Computed values

1. F8IrPt [#5]: r2SCAN maximum local moment m_max 0.43 Bohr magnetons, magnetic polarization J 0.09 T, energetic preference for ferromagnetism over the lowest-lying alternative ordering 0.0 meV per magnetic atom
2. Cu3Ga4LaO12 [#12]: r2SCAN heat of formation -1.73 eV atom⁻¹
3. Zr2CH2 [#164]: PBE total magnetic moment per atom 0.00 μB per atom
4. Fe3LaO9Sr2 [#165]: r2SCAN+U heat of formation -2.45 eV atom⁻¹
5. Ca3BiS3Br3 [R-3m]: r2SCAN+rVV10 heat of formation -1.88 eV atom⁻¹
6. C3Er2Mo2 [#12]: r2SCAN atomic volume 14.4 A^3/atom [expt.: volume 14.35 Å³/atom (diffraction)]
7. KAgF2 [I41/amd]: DD-r2SCANH with spin-orbit coupling theoretical electronic band gap 5.74 eV
8. B4BeC2N2 [#1]: r2SCAN ρ_calc 2.33 g cm⁻³, cohesive energy 6.54 eV atom⁻¹